Calculated properties

We ran HSE06@PBE on B2SbAs (Pm) and found that its calculated direct band gap is 1.375 eV.

When Zn₅HgTe₆ (P3m1) is calculated with Stillinger-Weber (force field), the elastic tensor component C44 is 16.55 GPa.

We ran PET-OMAD-S (machine-learned potential) on ordered Hf₀.₅Zr₀.₅C (P4/mmm) ([100] axis strained uniaxially by -4.5%) (remark: without LO-TO splitting) and found that its highest phonon wavenumber at q = 0 (without LO–TO splitting) is 558 cm-1.

We ran BLYP on VHI (P6₃/mmc) (remark: doubtful: it includes the strain energy of another functional's geometry) and found that its enthalpy of formation is 0.07 eV per atom.

We ran GGA-PBEsol on SiO₂ (Ima2) (ε_biax = +0.8% in the (001) plane) and found that its strain energy is 0.459 meV/atom and its direction-averaged in-plane stress σip (positive for tension) is 0.930 GPa.

When WVS₂Se₂ (P3m1) (ε_biax = +3% in the (0001) plane) is calculated with PBE+D3(BJ), the out-of-plane strain ε⊥ for the (0001) orientation is -1.094 %.

We ran GGA-PBEsol on TaVW₂ (P2/m) and found that its D(E) averaged from about 0.2 eV below to about 0.2 eV above EF is 0.825 states/eV per atom.

We ran PBEsol+D3 on cubic CsCdCl₃ and found that its atomic volume is 28.0 Å3/atom. Measurements on it find a volume of 28.12 Å³/atom (diffraction).

We ran PET-OMAD-S (machine-learned potential) on NaZn₂ (P6/mmm) and found that its atomic volume is 17.9 Å3/atom.

We ran GGA-PBEsol on CdAl2O4 (Imma) and found that its calculated direct band gap is 2.055 eV.

When GaAlO3 (R3c) (+1% biaxial strain in the (0001) plane) is calculated with GGA-PBE, the directionally averaged hole effective mass (harmonic mean) is 1.644 mₑ.

When ordered In₀.₇₅Al₀.₂₅Sb (P3m1) is calculated with PET-OMAD-S (machine-learned potential), the polycrystalline shear modulus in the Voigt-Reuss-Hill approximation is 20.88 GPa, the Young's modulus E in the Hill approximation is 53.93 GPa, the elastic tensor component C11 is 72.12 GPa, the elastic tensor component C12 is 32.02 GPa, the elastic tensor component C13 is 23.07 GPa and the elastic tensor component C33 is 87.34 GPa.

When HfO2 (P42/nmc) is calculated with PW91, the calculated energy gap is 4.78 eV. In the lab, HfO2 (monoclinic, P21/c) shows a band gap of 5.7 eV.

When wurtzite ZnS (P63mc) (started as wurtzite) is calculated with GGA-PBEsol, the atomic volume is 19.1 Å3/atom. In the lab, it shows a volume of 19.81 Å³/atom (diffraction).

We ran PBE+D3(BJ) on W₂Mo₂S₃Se₅ (Cm) (ε_biax = -1% in the (100) plane) and found that its atomic volume is 18.5 Å3/atom.

When RuH₃ (R3̄c) (P = 12 GPa) is calculated with GGA-PBE, the magnetic moment is 0.00 Bohr magnetons per atom.

We ran PET-OMAD-S (machine-learned potential) on Pb6SSe2Te3 (C2/m) (+2.4% biaxial strain in the (001) plane) and found that its strain energy is 4.829 meV/atom and its direction-averaged in-plane stress σip (positive for tension) is 1.041 GPa.

When ordered Sc₀.₈In₀.₂N (R3̄m) is calculated with LDA, the directionally averaged hole effective mass (harmonic mean) is 0.383 mₑ.

When TaWO₄ (I4̄m2) is calculated with PET-MAD-S 1.6 (machine-learned potential) (remark: without LO-TO splitting), the highest phonon wavenumber at q = 0 (without LO–TO splitting) is 630 cm-1.

We ran GGA-PBE on Mg3In3Si2 (Pm) (-2.4% biaxial strain in the (001) plane) and found that its D(E) averaged from about 0.2 eV below to about 0.2 eV above EF is 0.344 states/eV per atom, its strain energy is 6.606 meV/atom and its direction-averaged in-plane stress σip (positive for tension) is -1.981 GPa.

When Ni₄SiPd₃ (Pm) is calculated with GGA-PBEsol, the magnetic moment is 0.13 Bohr magnetons per atom.

We ran r²SCAN on Li₂TaNbO₆ (R3) (remark: doubtful: it includes the strain energy of another functional's geometry) and found that its enthalpy of formation is -2.84 eV per atom.

When TaSi₂ (I4/mmm) (keeping the WSi₂ lattice) is calculated with GGA-PBE, the D(E) averaged from about 0.2 eV below to about 0.2 eV above EF is 0.267 states/eV per atom and the average band velocity magnitude at EF is 7.857 10⁵ m/s.

We ran GGA-PBEsol on MnFeNi₆ (P4/mmm) (ε_biax = +2.4% in the (110) plane) and found that its D(E) averaged from about 0.2 eV below to about 0.2 eV above EF is 0.761 states/eV per atom, its spin polarization ratio near the Fermi energy is -41.95 % and its max. atomic spin moment ms is 3.445 μB.

We ran revTPSS on Ta₃Mo₃Ga₂C₄ (P3m1) (remark: doubtful: it includes the strain energy of another functional's geometry) and found that its enthalpy of formation is -0.47 eV per atom.

When orthorhombic V₂O₅ (Pmmn) is calculated with GGA-PBEsol, the atomic volume is 12.5 Å3/atom. In experiments on it, the volume is 12.80 Å³/atom (292 K, diffraction).

When AlN (F-43m) is calculated with GGA-PBE (remark: without LO-TO splitting), the highest phonon wavenumber at q = 0 (without LO–TO splitting) is 637 cm-1. In the lab, AlN (F-43m) shows a highest zone-centre phonon of 646 cm⁻¹ (film, infrared spectroscopic ellipsometry).

We ran GGA-PBEsol on ZrTa₂N₃ (P3̄m1) and found that its calculated density is 12.59 g/cm3, its mean nearest-neighbour distance is 2.199 Å, its a is 3.139 Å, its cell length c is 7.655 Å and its avg. NN distance at the Ta site (6 neighbors) is 2.190 Å.

When AgBSe₂ (I4̄2d) (P = 1.5 GPa) is calculated with CHGNet 0.3.0+D3(BJ) (machine-learned potential), the atomic volume is 18.0 Å3/atom.

We ran GW (G0W0@PBE) on perovskite-type RbNbO₃ (Amm2) (ε_biax = -3% in the (001) plane) and found that its calculated energy gap is 3.60 eV.

When Ga₂AlAs₃ (P3m1) is calculated with GW (G0W0@PBE), the calculated energy gap is 1.19 eV.

When Sc2GaAlS6 (R3) is calculated with WC, the calculated energy gap is 1.46 eV.